Calculated properties

According to WC, Rb2NaSbCl6 in Fm-3m, No. 225 has a calculated minimum direct energy gap of 3.175 eV.
At the WC level, wurtzite BP in P63mc (at 7.5 GPa) (remark: without LO-TO splitting) shows a highest optical phonon frequency at Γ of 852 cm-1. As measured, BP (zinc blende, F-43m) at ambient pressure has a highest zone-centre phonon of 794 cm⁻¹ (300 K, Raman scattering).
At the HSEsol level, HfWTi2O8 in Cmmm (-1% uniaxial strain along [100]) shows a calculated E_gap of 0.00 eV.
At the MACE-MPA-0 (machine-learned potential) level, InAlPAs in Pmm2, No. 25 shows a cell volume per atom of 24.8 A^3/atom.
At the PBEsol level, A15 Mo3Al in Pm-3n (-2.4% biaxial strain in the (001) plane) shows a DOS within ~0.2 eV of E_F of 0.387 states/eV per atom, a strain energy of 30.11 meV per atom and a direction-averaged in-plane stress σ_ip (positive for tension) of -13.91 GPa.
At the r2SCAN+D3(BJ) level, BiSbSe3 in Cm, No. 8 shows an average first-shell bond length around the Se site of 2.926 angstrom.
At the PBEsol level, Mg2ZnO3 in C2/m, No. 12 (under biaxial strain of -1% in the (001) plane) (remark: without LO-TO splitting) shows a highest optical phonon frequency at Γ of 591 cm-1.
At the vdW-DF-cx level, CrPO5 in P4/n, No. 85 shows a magnetic moment of 0.14 Bohr magnetons per atom.
At the LDA level, In2GaP2As in P3m1 (on the lattice of In2GaP2Sb) shows a K_0 of 50 GPa.
According to PBEsol, cotunnite-type BaCl2 has a ρ of 4.079 g/cm^3, an average nearest-neighbour interatomic distance of 3.080 angstrom, a unit cell dimension a of 7.766 angstrom, a b of 4.678 angstrom, a c lattice constant of 9.334 angstrom and an average first-shell bond length around the Cl site of 3.384 angstrom. As measured, BaCl2 (Pnma) has a density of 3.86 g/cm³ (anhydrous) and a = 7.878, b = 4.731, c = 9.415 Å (diffraction, on the paper's own axes).
According to PET-MAD-S 1.6 (machine-learned potential), ScInAl4N6 in Cm, No. 8 (under biaxial strain of -1.5% in the (010) plane) has a strain energy of 5.281 meV per atom and a direction-averaged in-plane stress σ_ip (positive for tension) of -4.767 GPa.
At the r2SCAN level, Zr4Hf3N7 in C2/m, No. 12 (under biaxial strain of +2% in the (001) plane) shows a DOS within ~0.4 eV of E_F of 0.291 states/eV per atom, a strain energy of 14.30 meV per atom and a direction-averaged in-plane stress σ_ip (positive for tension) of 9.626 GPa.
According to PBE, Ba3Zr2SnO9 in Cmmm, No. 65 (10 GPa) has a cell volume per atom of 14.1 A^3/atom.
According to PBE+D3, Pb3Si in P3m1, No. 156 has a lowest ω_opt(Γ) (< 0 if imaginary) of 11.93 cm-1.
According to PBE, CrNbCN in R3m, No. 160 (same cell size and shape as TiNbCN) (remark: doubtful) has a DOS within ~0.2 eV of E_F of 0.278 states/eV per atom and a degree of spin polarisation around E_F of -46.17 %.
At the LDA level, α-SnS in Pnma (+1.2% biaxial strain in the (100) plane) (remark: without LO-TO splitting) shows a highest optical phonon frequency at Γ of 280 cm-1.
At the PBE level, a free-standing 2D crystal of MoReS4 shows a vacuum work function of 4.46 eV.
At the PBEsol level, MgCuO2 in P-6m2, No. 187 shows a cell volume per atom of 10.8 A^3/atom.
At the PBEsol level, HgZnTe2 in R3m (+3% biaxial strain in the (0001) plane, other dimensions held) shows a lowest ω_opt(Γ) (< 0 if imaginary) of 30.63 cm-1.
At the AM05 level, CsPbIBr2 in P4/mmm, No. 123 shows a formation energy from the elements of -1.40 eV/atom.
According to GFN1-xTB (tight binding), NbMoS4 in P-6m2 (+1.5% uniaxial strain along [11-20]) has a cell volume per atom of 17.2 A^3/atom.
At the rev-vdW-DF2 level, Hf2SSe2Te in P3m1, No. 156 (1 GPa) shows a cell volume per atom of 24.7 A^3/atom.
At the PBE level, Sr2Zr2P3Cl3 in Amm2, No. 38 (0.5 GPa) shows a longest P–neighbour distance in the first coordination sphere of 2.565 angstrom and a relative volume change of -1.954 %.
According to PBEsol, MgCdNF in P3m1, No. 156 (under biaxial strain of +3% in the (0001) plane) has a cell volume per atom of 15.6 A^3/atom.
At the PBE level, La2Co3 in Cmce, No. 64 (under biaxial strain of +2% in the (001) plane) shows a unit cell dimension a of 4.864 angstrom, a b of 10.52 angstrom, a c lattice constant of 7.525 angstrom, a ρ of 7.842 g/cm^3, an average nearest-neighbour interatomic distance of 2.611 angstrom and a minimum distance from Co to its nearest neighbors of 2.432 angstrom. When La2Co3 (Cmce) is measured, a = 4.853, b = 10.35, c = 7.801 Å (diffraction, on the paper's own axes).
According to PBE+U, SrFeAlO4 in C2, No. 5 has a magnetic moment of 0.00 Bohr magnetons per atom.
According to LDA, wurtzite CdS ([11-20]–[0001] shear strain: +6.75%) has an orientationally averaged effective hole mass (harmonic average) of 0.296 m_e, a strain energy of 5.325 meV per atom and a τ of 1.060 GPa. In experiments on unstrained CdS (P63mc), the hole mass is 0.8 m_e (density-of-states).
At the r2SCAN level, SnO in Pmn21 (remark: doubtful: it includes the strain energy of another functional's geometry) shows a relative total energy (Cmce phase taken as zero) of -67.40 meV per atom.
According to PBE, delafossite CuAlO2 in R-3m, No. 166 (under biaxial strain of -1.2% in the (0001) plane) has a unit cell dimension a of 2.847 angstrom, a c lattice constant of 17.18 angstrom, a ρ of 5.059 g/cm^3, an average nearest-neighbour interatomic distance of 1.893 angstrom, a minimum distance from Al to its nearest neighbors of 1.913 angstrom and a longest Al–neighbour distance in the first coordination sphere of 1.913 angstrom. Measurements on unstrained CuAlO2 (3-layer polytype, R-3m) find a = 2.86, c = 16.94 Å (powder). Measurements on unstrained CuAlO2 (rhombohedral, R-3m) find a density of 5.104 g/cm³ (X-ray).
At the PBE+D3(BJ) level, TiVCl6 in P-31m (-0.8% uniaxial strain along [0001]) shows a mean transverse normal strain of 0.125 %.
At the PBEsol level, YSc3InN5 in Cm, No. 8 shows a minimum distance from N to its nearest neighbors of 2.179 angstrom and a longest N–neighbour distance in the first coordination sphere of 2.435 angstrom.
According to HSE06@PBE, zinc-blende AlAs in F-43m, No. 216 ([001]–[110] shear strain: +1.5%) has a calculated E_gap of 2.08 eV. As measured, unstrained AlAs (F-43m) has a band gap of 2.16 eV (approximate).